DFT results

Formula  Space group  System  Theory  Remark  Result  experimental value
Ga1 Mg3 Sn4 Sr2  P-4m2  -  PET-MAD-S 1.6 (machine-learned potential)  -  lowest optical phonon at the zone centre (negative if imaginary) 20.85 cm⁻¹  -
La1 O1 Sc1 Te2  P4/nmm  -  MACE-MPA-0 (machine-learned potential)  -  bulk modulus 51 GPa  -
Pb3MgS4  P4/mmm  +2% biaxial strain in the (001) plane  DFT (PBEsol)  -  volume 25 Å³ per atom  -
CH3Br  P21/c  -  rVV10  -  computed band gap 4.0 eV  -
Ge1 Ni7  P-6m2  -  DFT (PBEsol)  -  bulk modulus 221 GPa  -
Mo1 O2 P1 Sr1  P4/mmm  -  optB88-vdW  doubtful: it includes the strain energy of another functional's geometry  energy of formation -1.8 eV per atom  -
C18H10Cl2N2O4  P21/c  at 4.5 GPa  r2SCAN+rVV10  -  volume 9 Å³ per atom  C18H10Cl2N2O4 (P21/c) at ambient pressure: volume = 10.73 Å³/atom (300 K, diffraction)
Sr2GaNbO6  I4/m  -  mTASK  doubtful  mean electron mass 1.56 electron masses  -
Fe2 Ga1 Ge1 Mn4  Pmmm  -  vdW-DF-cx  doubtful: it includes the strain energy of another functional's geometry  energy of formation 0.0 eV per atom  -
Al1 C2 Sn1 Ti6  Fm-3m  -  optB86b-vdW+SOC  -  density of states within about 0.2 eV of the Fermi level 0.736 states/eV per atom  -
MgNi2Sb  Fm-3m  -  PET-OMat-S (machine-learned potential)  -  bulk modulus 112 GPa  -
Pd4Mg3Al  P4/mmm  P4/mmm order with 50% unlike pairs  HSE06 hybrid DFT  -  density of states within about 0.4 eV of the Fermi level 0.279 states/eV per atom  -
Mo2 Ta3 W3  Immm  uniaxial strain ∥ [001]: +2.4%, transverse dimensions constant  DFT (PBEsol)  -  density of states within about 0.2 eV of the Fermi level 0.490 states/eV per atom; energy relative to the unstrained cell 11.88 meV/atom; uniaxial stress, positive in tension 9.474 GPa  -
Al1 Fe1 Mg1 Nb1  F-43m  -  N12  -  energy of formation -0.1 eV per atom  -
Au1 K3 O2 Te1 Tl2  P-4m2  -  r2SCAN+D3(BJ)-ATM  doubtful  mean electronic relative permittivity 5.749; long-wavelength refractive index (mean over directions) 2.398  -
Fe3Ni5  R-3m  -  mBEEF  doubtful: it includes the strain energy of another functional's geometry  energy of formation 0.0 eV per atom  -
C14H22CuN4  P-1  at 0.5 GPa  rVV10  doubtful: the cell isn't fully relaxed  volume 8 Å³ per atom  C14H22CuN4 (P-1) at ambient pressure: volume = 8.91 Å³/atom (173 K, diffraction)
Mo2 Si1  P-31m  (0001) plane strained biaxially by +1.5%  vdW-DF3-opt1  -  density of states within about 0.2 eV of the Fermi level 0.463 states/eV per atom  -
Co1 Cr3  Pm-3n  uniaxial strain ∥ [001]: +1.6%, transverse dimensions constant  DFT-LDA  doubtful  magnetocrystalline anisotropy (positive for an easy axis) -0.003 meV/atom; magnetocrystalline anisotropy per volume (positive for an easy axis) -0.048 MJ/m³; orbital moment of the most magnetic element 0.022 μB; energy relative to the unstrained cell 4.285 meV/atom; uniaxial stress, positive in tension 8.058 GPa  -
P1 Se1 Si1 Te1 Y4  P2/m  -  HSE06 hybrid DFT  -  computed band gap 0.0 eV  -
naphthalene (C10H8)  P2_1/c  -  HSE06+D3(BJ)  -  computed band gap 3.9 eV  band gap = 5.0 eV (lower end of the quoted range of measured gaps)
Cu1 Fe2 Mo1 Pt4  P4/mmm  (001) plane strained biaxially by +0.75%  DFT (PBEsol)  -  lattice constant a 2.737 Å; lattice constant c 14.78 Å; density 15.78 g/cm³; mean distance to the nearest neighbour 2.650 Å; shortest distance from Mo to its first shell of neighbours 2.737 Å; longest distance from Mo to its first shell of neighbours 2.757 Å  -
Au5 Cr1  Cmmm  -1.2% uniaxial deformation along [010]  PET-OMat-S (machine-learned potential)  -  volume 17 Å³ per atom  -
Nb6Re  R-3  -  r2SCAN meta-GGA  -  density 10.15 g/cm³; mean distance to the nearest neighbour 2.762 Å; lattice constant a 12.06 Å; lattice constant c 2.896 Å; mean distance from the Re site to its 8 nearest neighbours 2.795 Å  -
As2 Mg2 Mn1 O8  P-1  -  PET-OMat-S (machine-learned potential)  -  volume 13 Å³ per atom  -
Hg1 O8 Pd4  R-3m  -  r2SCAN meta-GGA  -  density 6.614 g/cm³; mean distance to the nearest neighbour 2.067 Å; lattice constant a 6.158 Å; lattice constant c 17.30 Å; mean distance from the Hg site to its 6 nearest neighbours 2.509 Å  -
CuAuInAlTe4  I-4  -0.8% biaxial strain in the (110) plane  HSE06 hybrid DFT  -  computed band gap 0.8 eV  -
YLuBi2  P4/mmm  on the lattice of YUBi2  HSE06 hybrid DFT  -  computed band gap 0.0 eV  -
Cr4 V3  R-3  P = 2.5 GPa  r2SCAN meta-GGA  -  change in volume -0.989 %  -
In3AlN3Sb  Pm  -  r2SCAN meta-GGA  -  mean distance from the In site to its first shell of neighbours 2.145 Å  -
Au2 Mo2 O7  P-1  -  DFT (PBEsol)  doubtful  static permittivity 11  -
Ce2 O2 S1  P-3m1  (0001) plane strained biaxially by +1%  DFT (PBEsol)  -  largest spin moment on one atom 0.786 μB; energy relative to the unstrained cell 2.319 meV/atom; mean in-plane stress, positive in tension 2.051 GPa  -